Simulation summary

At the PET-MAD-S 1.6 (machine-learned potential) level, 18R-ZnS in R3m (+1.5% biaxial strain in the (0001) plane) shows a ΔE vs. the undeformed cell of 4.042 meV per atom and an average of the two in-plane principal stresses (tension taken as positive) of 2.182 GPa.
According to PBE+U, rhombohedral FeNaAsO<sub>4</sub> in R-3 has a calculated k-mesh bandgap (can be wider than the actual bandgap, values under 0.1 eV given as 0) of 0.20 eV.
According to DFT-PBEsol, IrRhPt6 in P-6m2 (-3.6% biaxial strain in the (0001) plane) has a DOS within ~0.2 eV of E<sub>F</sub> of 1.527 states/eV per atom, a ΔE vs. the undeformed cell of 71.84 meV per atom and an average of the two in-plane principal stresses (tension taken as positive) of -24.33 GPa.
According to DFT-PBE, Ga5P4As in R3m has a ΔH<sub>f</sub> of -0.40 eV/atom.
At the SevenNet-0 (machine-learned potential) level, Au in Fm-3m shows a G<sub>Hill</sub> of 7.97 GPa, a Young's modulus (Voigt–Reuss–Hill average) of 23.45 GPa, an elastic stiffness constant C<sub>11</sub> of 143.6 GPa, an elastic stiffness constant C<sub>12</sub> of 130.4 GPa, an elastic stiffness constant C<sub>44</sub> of 9.01 GPa and a Voigt-Reuss-Hill Poisson ratio ν<sub>VRH</sub> of 0.471. In experiments on Au (Fm-3m), the shear modulus is 28.5 GPa (fcc), the Young's modulus is 78.5 GPa (fcc), the C11 is 186 GPa (fcc), the C12 is 163 GPa (fcc, 298 K), the C44 is 42 GPa (fcc, 298 K) and the Poisson's ratio is 0.42 (fcc).
At the SevenNet-l3i5 (machine-learned potential) level, hexagonal NiCo<sub>2</sub>Fe in P-6m2 shows an elastic stiffness constant C<sub>44</sub> of 90.65 GPa, a Voigt-Reuss-Hill Poisson ratio ν<sub>VRH</sub> of 0.386, a polycrystalline longitudinal elastic wave velocity v<sub>l</sub> of 7.957 km/s, an aggregate shear-wave velocity V<sub>S</sub> of 3.427 km/s and a Debye temperature from elastic constants of 523.5 K.
At the DFT-PBEsol level, HfZr3S8 in Pm shows a ΔH<sub>f</sub> of -1.59 eV/atom.
At the HSE06@PBE level, GeSi5 in P3m1 (at 2 GPa) shows a calculated electronic band gap of 1.09 eV.
According to PBE+D3(BJ), HfVSe4 in P2/m has a mean atomic volume of 21.4 Å3/atom.
According to RPBE, rhombohedral lanthanum indium oxide in R-3c has a calculated minimum vertical band gap of 3.135 eV.
At the HSE06@PBE level, rhombohedral AuRb<sub>5</sub>Sb<sub>2</sub> in R-3m shows a calculated minimum vertical band gap of 1.390 eV.
According to DFT-PBEsol, ZnCu2P2 in I4/mmm has a density of 5.930 g/cm³, a ⟨d<sub>NN</sub>⟩ of 2.387 angstrom, a cell length a of 3.880 angstrom, a unit-cell parameter c of 9.465 angstrom and an average distance from the Zn site to its 16 nearest neighbors of 3.005 angstrom.
According to MACE-MPA-0 (machine-learned potential), CuGaO2 in R3m has a mean atomic volume of 12.6 Å3/atom. When CuGaO2 (R-3m) is measured, the volume is 11.32 Å³/atom (diffraction).
At the revPBE+D3 level, an atomically thin sheet of CdCaCl<sub>4</sub> (uniaxially strained in-plane by +3%, normal to a shortest lattice vector) shows a calculated electronic band gap of 4.10 eV.
According to DFT-r2SCAN, monoclinic NbTaO<sub>5</sub> in Pm (at 3 GPa) has a mean atomic volume of 13.7 Å3/atom.
According to LAK, an atomically thin sheet of NbOBrI (biaxially strained in plane by -0.75%) has an ionisation energy of 5.86 eV.
According to DFT-PBEsol, tetragonal Zr<sub>2</sub>Mg<sub>3</sub>O<sub>7</sub> in I4/mmm has an orientationally averaged effective hole mass (harmonic average) of 1.877 m_0.
At the PBE0@PBE level, Li2TaNbO6 in R-3 (+1.2% biaxial strain in the (0001) plane) shows a calculated electronic band gap of 5.36 eV.
According to DFT-PBEsol, ZrHf2O6 in C222 (on the lattice of GeHf2O6) has a lowest zone-center optical phonon frequency (negative if imaginary) of -144.2 1/cm.
At the DFT-PBEsol level, cubic NiIrSi in F-43m shows a mean atomic volume of 13.8 Å3/atom.
At the DFT-r2SCAN level, L12-ordered Au<sub>3</sub>Cu shows a Fermi velocity averaged over the Fermi surface of 9.584 10⁵ m/s.
At the DFT-HSE06 level, monoclinic silicon(IV) oxide in C2/c ((010) biaxial strain, ε = +1.6%) shows a calculated minimum vertical band gap of 7.219 eV. Experimentally, unstrained SiO2 (P42/mnm) has an optical gap of 8.75 eV (single crystal, 290 K, optical absorption threshold).
At the HSE06@PBE level, alpha-tellurium(IV) oxide shows a calculated electronic band gap of 3.88 eV. When it is measured, the optical gap is 3.75 eV (α).
According to DFT-r2SCAN, tetragonal TaTiN<sub>2</sub> in P4/mmm has a DOS within ~0.2 eV of E<sub>F</sub> of 0.433 states/eV per atom.